formula, case, method, atomic volume [Å³/atom], observed
413 MAX phase AlN3Ti4, -3% uniaxial strain along [0001], PET-MAD-S 1.6+D3(BJ) (machine-learned potential), 10.9, unstrained AlN3Ti4 (P63/mmc): volume 11.33 Å³/atom (diffraction)